First-principles data

Crystal & Space group & Method & Calculated bandgap [eV] & measured \\
\hline
Ba2ScTaO6 & Pmm2 & HSEsol & 2.40 & Ba2ScTaO6 (Fm-3m): band gap 4.66 eV (powder, diffuse reflectance) \\